ordered In$_{0.4}$Al$_{0.6}$P (C2), Ge at the In position (Ge$_{\mathrm{In}}$), 1 in every 6 substituted by r2SCAN => lattice parameter a 12.53 Å, lattice parameter b 5.627 Å, c lattice constant 8.892 Å, mean dopant–neighbour distance over the 4 closest atoms 2.465 Å, volume change per atom -0.797 %
La2CoMnO6 (P21/c) by HSE06 => lattice parameter a 5.490 Å, lattice parameter b 5.519 Å, c lattice constant 9.483 Å, volumetric mass density 6.891 g/cm3, ⟨d$_{NN}$⟩ 2.017 Å, conventional unit-cell parameter β 125.1 deg [lab value: a = 5.526, b = 5.485 Å (polycrystal, 295 K, X-ray powder diffraction, on the paper's own axes)]
Ag$_{4}$CuIn (P3m1) by PBEsol => electronic DOS in a window of about ±0.2 eV centered on the Fermi energy 0.240 states/eV per atom, shear modulus (VRH average) 21.76 GPa, Young's modulus (Voigt–Reuss–Hill average) 61.11 GPa, C11 122.3 GPa, C12 102.2 GPa, C13 85.76 GPa
LaBrI$_{2}$ (P2$_{1}$/m), (1 1 0) surface, film thickness 11.6 Å by HSE06 => specific surface energy 0.20 J/m^2
ScZrZn2 (P4/mmm), (110) surface, 9.2 Å film by HSE06 (remark: doubtful: it includes the strain energy of another functional's geometry) => specific surface energy 1.57 J/m^2
WRhNi6 (I4/mmm), (100) surface, 9.1 Å film by HISS (remark: doubtful: it includes the strain energy of another functional's geometry) => specific surface energy 1.88 J/m^2
Ti$_{2}$Ru$_{3}$Ni$_{2}$Al$_{3}$ (P4mm), Pt at the Ni position (Pt$_{\mathrm{Ni}}$) (next to 4 Al, 4 Ni, 2 Ru and 4 Ti), 1 in every 8 substituted by HSE06 => electronic DOS in a window of about ±0.4 eV centered on the Fermi energy 0.206 states/eV per atom
Cd$_{3}$Zn$_{5}$S$_{5}$Se$_{3}$ (Pm), P at the Se position (P$_{\mathrm{Se}}$) (next to 3 Cd and 1 Zn), 1 in every 6 substituted by PBEsol (remark: doubtful) => energy of substitution 1.71 eV
Ru4Al3B2 (P4/mmm), neutral Al-on-B antisite, 36-atom cell, from the pure elements by HSE06 (remark: doubtful: it includes the strain energy of another functional's geometry) => defect formation energy 1.45 eV
FeRh$_{2}$Pt (I$\bar{4}$m2), (1 0 0) surface, film thickness 3.8 Å by PBEsol+SOC => electronic DOS in a window of about ±0.2 eV centered on the Fermi energy 1.607 states/eV per atom, maximum spin magnetic moment on a single atom 3.089 Bohr magnetons, maximum on-site orbital magnetic moment (absolute value) 0.070 Bohr magnetons
Na$_{16}$SbSe$_{15}$ (P3m1) by PBEsol => maximum spin magnetic moment on a single atom 0.238 Bohr magnetons
Tl$_{2}$ZnSiTe$_{4}$ (I$\bar{4}$2m) by r²SCAN+SOC => directional harmonic mean hole mass ⟨1/m$_{h}$*⟩⁻¹ 0.523 m0